Crystal	Space group	Case	Theory	Remark	Result	observed
orthorhombic CuCdPt2O6	No. 65	temperature: 300	Boltzmann equation in the hybrid HSE06	without scattering by spins, k-mesh untested	orientation-averaged phonon thermal conductivity at 300 K calculated with the HSE06 hybrid functional 34.7 W m⁻¹ K⁻¹; HSE06-BTE phonon thermal conductivity at 300 K, minimised over all directions 21.80 W m⁻¹ K⁻¹; lattice thermal conductivity anisotropy ratio κ_max/κ_min at 300 K (BTE, HSE06) 2.47	-
rhombohedral Sm4Ti3O12	No. 148	temperature: 300	Boltzmann equation in the hybrid HSE06	-	orientation-averaged phonon thermal conductivity at 300 K calculated with the HSE06 hybrid functional 1.66 W m⁻¹ K⁻¹; HSE06-BTE phonon thermal conductivity at 300 K, minimised over all directions 1.48 W m⁻¹ K⁻¹; lattice thermal conductivity anisotropy ratio κ_max/κ_min at 300 K (BTE, HSE06) 1.17; mean relative phonon linewidth at 300 K (HSE06) 6.6 %; coherence (tunnelling) conductivity normalised to total κL at 300 K (HSE06 + BTE) 49.93 %	-
tetragonal AlTaO4	No. 109	temperature: 300	Boltzmann equation in the hybrid HSE06	-	orientation-averaged phonon thermal conductivity at 300 K calculated with the HSE06 hybrid functional 10.8 W m⁻¹ K⁻¹; HSE06-BTE phonon thermal conductivity at 300 K, minimised over all directions 10.62 W m⁻¹ K⁻¹; lattice thermal conductivity anisotropy ratio κ_max/κ_min at 300 K (BTE, HSE06) 1.02; average phonon linewidth-to-frequency ratio at 300 K from the Boltzmann transport equation with HSE06 1.92 %; coherence (tunnelling) conductivity normalised to total κL at 300 K (HSE06 + BTE) 4.56 %	AlTaO4 (C2/m): thermal conductivity 3.9 W/(m K) (polycrystal, 94.5% dense, 298 K, laser flash with DSC heat capacity)
tetragonal ordered MgSe0.5S0.5	No. 115	temperature: 300	Boltzmann equation in the hybrid HSE06	-	orientation-averaged phonon thermal conductivity at 300 K calculated with the HSE06 hybrid functional 19.8 W m⁻¹ K⁻¹; HSE06-BTE phonon thermal conductivity at 300 K, minimised over all directions 16.62 W m⁻¹ K⁻¹; lattice thermal conductivity anisotropy ratio κ_max/κ_min at 300 K (BTE, HSE06) 1.28; average phonon linewidth-to-frequency ratio at 300 K from the Boltzmann transport equation with HSE06 0.73 %; coherence (tunnelling) conductivity normalised to total κL at 300 K (HSE06 + BTE) 0.35 %	-
trigonal CaSiTeO6	No. 163	temperature: 300	Boltzmann equation in the hybrid HSE06	-	orientation-averaged phonon thermal conductivity at 300 K calculated with the HSE06 hybrid functional 13.6 W m⁻¹ K⁻¹; HSE06-BTE phonon thermal conductivity at 300 K, minimised over all directions 5.65 W m⁻¹ K⁻¹; lattice thermal conductivity anisotropy ratio κ_max/κ_min at 300 K (BTE, HSE06) 3.12; average phonon linewidth-to-frequency ratio at 300 K from the Boltzmann transport equation with HSE06 0.85 %; coherence (tunnelling) conductivity normalised to total κL at 300 K (HSE06 + BTE) 2.01 %	-
rhombohedral YNb3O6	No. 155	temperature: 300	Boltzmann equation in the hybrid HSE06	-	orientation-averaged phonon thermal conductivity at 300 K calculated with the HSE06 hybrid functional 34.3 W m⁻¹ K⁻¹; HSE06-BTE phonon thermal conductivity at 300 K, minimised over all directions 17.06 W m⁻¹ K⁻¹; lattice thermal conductivity anisotropy ratio κ_max/κ_min at 300 K (BTE, HSE06) 2.52; average phonon linewidth-to-frequency ratio at 300 K from the Boltzmann transport equation with HSE06 0.41 %; coherence (tunnelling) conductivity normalised to total κL at 300 K (HSE06 + BTE) 0.68 %	-
rhombohedral La4Hf3O12	No. 148	temperature: 300	Boltzmann equation in the hybrid HSE06	-	orientation-averaged phonon thermal conductivity at 300 K calculated with the HSE06 hybrid functional 2.64 W m⁻¹ K⁻¹; HSE06-BTE phonon thermal conductivity at 300 K, minimised over all directions 2.09 W m⁻¹ K⁻¹; lattice thermal conductivity anisotropy ratio κ_max/κ_min at 300 K (BTE, HSE06) 1.39; mean relative phonon linewidth at 300 K (HSE06) 3.2 %; coherence (tunnelling) conductivity normalised to total κL at 300 K (HSE06 + BTE) 22.23 %	-
cubic CsSrAsO3	No. 198	temperature: 300	Boltzmann equation in the hybrid HSE06	-	orientation-averaged phonon thermal conductivity at 300 K calculated with the HSE06 hybrid functional 0.63 W m⁻¹ K⁻¹; HSE06-BTE phonon thermal conductivity at 300 K, minimised over all directions 0.63 W m⁻¹ K⁻¹; lattice thermal conductivity anisotropy ratio κ_max/κ_min at 300 K (BTE, HSE06) 1.00; average phonon linewidth-to-frequency ratio at 300 K from the Boltzmann transport equation with HSE06 4.86 %; coherence (tunnelling) conductivity normalised to total κL at 300 K (HSE06 + BTE) 27.76 %	-
half-Heusler VCoGe	-	temperature: 300	Boltzmann equation in the hybrid HSE06	-	orientation-averaged phonon thermal conductivity at 300 K calculated with the HSE06 hybrid functional 35.1 W m⁻¹ K⁻¹; HSE06-BTE phonon thermal conductivity at 300 K, minimised over all directions 35.09 W m⁻¹ K⁻¹; lattice thermal conductivity anisotropy ratio κ_max/κ_min at 300 K (BTE, HSE06) 1.00; average phonon linewidth-to-frequency ratio at 300 K from the Boltzmann transport equation with HSE06 0.35 %; coherence (tunnelling) conductivity normalised to total κL at 300 K (HSE06 + BTE) 0.38 %	-
chalcopyrite BeSiN2	-	temperature: 300	Boltzmann equation in the hybrid HSE06	-	orientation-averaged phonon thermal conductivity at 300 K calculated with the HSE06 hybrid functional 190.0 W m⁻¹ K⁻¹; HSE06-BTE phonon thermal conductivity at 300 K, minimised over all directions 175.97 W m⁻¹ K⁻¹; lattice thermal conductivity anisotropy ratio κ_max/κ_min at 300 K (BTE, HSE06) 1.23; average phonon linewidth-to-frequency ratio at 300 K from the Boltzmann transport equation with HSE06 0.14 %; coherence (tunnelling) conductivity normalised to total κL at 300 K (HSE06 + BTE) 0.38 %	-
orthorhombic Ge2ON2	No. 36	temperature: 300	Boltzmann equation in the hybrid HSE06	-	orientation-averaged phonon thermal conductivity at 300 K calculated with the HSE06 hybrid functional 43.0 W m⁻¹ K⁻¹; HSE06-BTE phonon thermal conductivity at 300 K, minimised over all directions 31.92 W m⁻¹ K⁻¹; lattice thermal conductivity anisotropy ratio κ_max/κ_min at 300 K (BTE, HSE06) 1.59; average phonon linewidth-to-frequency ratio at 300 K from the Boltzmann transport equation with HSE06 0.70 %; coherence (tunnelling) conductivity normalised to total κL at 300 K (HSE06 + BTE) 0.00 %	-
rhombohedral KNaLiAs	No. 160	temperature: 300	Boltzmann equation in the hybrid HSE06	-	orientation-averaged phonon thermal conductivity at 300 K calculated with the HSE06 hybrid functional 1.37 W m⁻¹ K⁻¹; HSE06-BTE phonon thermal conductivity at 300 K, minimised over all directions 0.75 W m⁻¹ K⁻¹; lattice thermal conductivity anisotropy ratio κ_max/κ_min at 300 K (BTE, HSE06) 2.23; average phonon linewidth-to-frequency ratio at 300 K from the Boltzmann transport equation with HSE06 5.05 %; coherence (tunnelling) conductivity normalised to total κL at 300 K (HSE06 + BTE) 9.45 %	-
rhombohedral Nd4Ti3O12	No. 148	temperature: 300	Boltzmann equation in the hybrid HSE06	-	orientation-averaged phonon thermal conductivity at 300 K calculated with the HSE06 hybrid functional 1.95 W m⁻¹ K⁻¹; HSE06-BTE phonon thermal conductivity at 300 K, minimised over all directions 1.79 W m⁻¹ K⁻¹; lattice thermal conductivity anisotropy ratio κ_max/κ_min at 300 K (BTE, HSE06) 1.13; mean relative phonon linewidth at 300 K (HSE06) 4.7 %; coherence (tunnelling) conductivity normalised to total κL at 300 K (HSE06 + BTE) 37.73 %	-
hexagonal Hf2ZrO3	No. 189	temperature: 300	Boltzmann equation in the hybrid HSE06	k-mesh untested	orientation-averaged phonon thermal conductivity at 300 K calculated with the HSE06 hybrid functional 25.2 W m⁻¹ K⁻¹; HSE06-BTE phonon thermal conductivity at 300 K, minimised over all directions 23.30 W m⁻¹ K⁻¹; lattice thermal conductivity anisotropy ratio κ_max/κ_min at 300 K (BTE, HSE06) 1.12	-
trigonal Mg3Ta3Nb3O11	No. 156	temperature: 300	Boltzmann equation in the hybrid HSE06	-	orientation-averaged phonon thermal conductivity at 300 K calculated with the HSE06 hybrid functional 15.9 W m⁻¹ K⁻¹; HSE06-BTE phonon thermal conductivity at 300 K, minimised over all directions 12.65 W m⁻¹ K⁻¹; lattice thermal conductivity anisotropy ratio κ_max/κ_min at 300 K (BTE, HSE06) 1.38; average phonon linewidth-to-frequency ratio at 300 K from the Boltzmann transport equation with HSE06 0.86 %; coherence (tunnelling) conductivity normalised to total κL at 300 K (HSE06 + BTE) 1.60 %	-
PtGeO4	Fdd2	temperature: 300	Boltzmann equation in the hybrid HSE06	-	orientation-averaged phonon thermal conductivity at 300 K calculated with the HSE06 hybrid functional 37.8 W m⁻¹ K⁻¹; HSE06-BTE phonon thermal conductivity at 300 K, minimised over all directions 29.80 W m⁻¹ K⁻¹; lattice thermal conductivity anisotropy ratio κ_max/κ_min at 300 K (BTE, HSE06) 1.80; average phonon linewidth-to-frequency ratio at 300 K from the Boltzmann transport equation with HSE06 0.62 %; coherence (tunnelling) conductivity normalised to total κL at 300 K (HSE06 + BTE) 1.27 %	-
CuAu-ordered Ga0.5Al0.5N	-	temperature: 300	Boltzmann equation in the hybrid HSE06	-	orientation-averaged phonon thermal conductivity at 300 K calculated with the HSE06 hybrid functional 148.8 W m⁻¹ K⁻¹; HSE06-BTE phonon thermal conductivity at 300 K, minimised over all directions 122.83 W m⁻¹ K⁻¹; lattice thermal conductivity anisotropy ratio κ_max/κ_min at 300 K (BTE, HSE06) 1.32; average phonon linewidth-to-frequency ratio at 300 K from the Boltzmann transport equation with HSE06 0.33 %; coherence (tunnelling) conductivity normalised to total κL at 300 K (HSE06 + BTE) 0.04 %	-
RuIr2ZnGa2Ge2	Pnn2	temperature: 300	Boltzmann equation in the hybrid HSE06	k-mesh untested	orientation-averaged phonon thermal conductivity at 300 K calculated with the HSE06 hybrid functional 1.71 W m⁻¹ K⁻¹; HSE06-BTE phonon thermal conductivity at 300 K, minimised over all directions 1.47 W m⁻¹ K⁻¹; lattice thermal conductivity anisotropy ratio κ_max/κ_min at 300 K (BTE, HSE06) 1.36	-
tetragonal ZnMn2WN4	No. 121	temperature: 300	Boltzmann equation in the hybrid HSE06	without scattering by spins	orientation-averaged phonon thermal conductivity at 300 K calculated with the HSE06 hybrid functional 30.4 W m⁻¹ K⁻¹; HSE06-BTE phonon thermal conductivity at 300 K, minimised over all directions 26.42 W m⁻¹ K⁻¹; lattice thermal conductivity anisotropy ratio κ_max/κ_min at 300 K (BTE, HSE06) 1.23	-
Al2Ti2GeO9	C2/c	temperature: 300	Boltzmann equation in the hybrid HSE06	-	orientation-averaged phonon thermal conductivity at 300 K calculated with the HSE06 hybrid functional 6.8 W m⁻¹ K⁻¹; HSE06-BTE phonon thermal conductivity at 300 K, minimised over all directions 6.52 W m⁻¹ K⁻¹; lattice thermal conductivity anisotropy ratio κ_max/κ_min at 300 K (BTE, HSE06) 1.12; average phonon linewidth-to-frequency ratio at 300 K from the Boltzmann transport equation with HSE06 2.09 %; coherence (tunnelling) conductivity normalised to total κL at 300 K (HSE06 + BTE) 13.29 %	-
osarsite (OsAsS)	P21/c	temperature: 300	Boltzmann equation in the hybrid HSE06	-	orientation-averaged phonon thermal conductivity at 300 K calculated with the HSE06 hybrid functional 47.1 W m⁻¹ K⁻¹; HSE06-BTE phonon thermal conductivity at 300 K, minimised over all directions 41.78 W m⁻¹ K⁻¹; lattice thermal conductivity anisotropy ratio κ_max/κ_min at 300 K (BTE, HSE06) 1.30; average phonon linewidth-to-frequency ratio at 300 K from the Boltzmann transport equation with HSE06 0.26 %; coherence (tunnelling) conductivity normalised to total κL at 300 K (HSE06 + BTE) 0.30 %	-
cubic MnSc2S4	No. 227	temperature: 300	Boltzmann equation in the hybrid HSE06	without scattering by spins	orientation-averaged phonon thermal conductivity at 300 K calculated with the HSE06 hybrid functional 9.6 W m⁻¹ K⁻¹; HSE06-BTE phonon thermal conductivity at 300 K, minimised over all directions 9.59 W m⁻¹ K⁻¹; lattice thermal conductivity anisotropy ratio κ_max/κ_min at 300 K (BTE, HSE06) 1.00	-